DFT results

orthorhombic LiAgO2 (Pmna)
functional: hybrid DFT (HSE06)
calculated smallest direct gap: 2.611 eV

tetragonal Sc2ZnGeN4 (I-4), +1.6% biaxial strain in the (110) plane
functional: HISS
calculated smallest direct gap: 4.607 eV

Ba2GeSe4 (Ama2), -2.4% biaxial strain in the (001) plane, other dimensions held
functional: hybrid DFT (HSE06)
calculated smallest direct gap: 2.830 eV

half-Heusler HfPtGe (F-43m), +3.6% uniaxial strain along [001], other dimensions held
functional: DD-PBE0
calculated smallest direct gap: 1.149 eV

monoclinic HfSi3O8 (C2/m)
functional: hybrid DFT (HSE06)
calculated smallest direct gap: 5.277 eV

rhombohedral KAsF6 (R-3), -1.5% uniaxial strain along [0001]
functional: hybrid DFT (HSE06)
calculated smallest direct gap: 8.157 eV

monoclinic YAgGe2S4 (P2/m)
functional: RS-DDH
calculated smallest direct gap: 1.394 eV

anti-Ruddlesden–Popper Ca4As2O (I4/mmm)
functional: r²SCAN0
calculated smallest direct gap: 3.222 eV

orthorhombic BaCaZr2O6 (Imm2)
functional: HSE12
calculated smallest direct gap: 5.807 eV

monoclinic IrSbAs (P2_1/c)
functional: hybrid DFT (HSE06)
calculated smallest direct gap: 1.338 eV

cubic HfRuAl2 (F-43m), on the lattice of TiRuAl2
functional: hybrid DFT (HSE06)
calculated smallest direct gap: 0.677 eV

Cd2STe (Pmn21), at 1 GPa
functional: r²SCAN+D3(BJ)+SOC
calculated smallest direct gap: 0.826 eV

NiAs-type MgSe (P63/mmc), +1% biaxial strain in the (0001) plane
functional: hybrid DFT (HSE06)
calculated smallest direct gap: 3.296 eV
lab value: unstrained MgSe (zinc blende, F-43m): band gap 4.05 eV (300 K)

SrCaGe2TeS3 (Pm)
functional: LC-ωPBE
calculated smallest direct gap: 5.850 eV

chalcopyrite MgSiP2, +2% uniaxial strain along [110]
functional: hybrid DFT (HSE06)
calculated smallest direct gap: 1.892 eV
lab value: unstrained MgSiP2 (chalcopyrite, I-42d): band gap 2.34 eV (UV-vis-NIR transmittance)

In2Al4AsSb5 (P3m1), on the lattice of Ga2Al4AsSb5
functional: r²SCAN+SOC
remark: doubtful: the gap is so narrow that the bands may be crossed or inverted
calculated smallest direct gap: 0.082 eV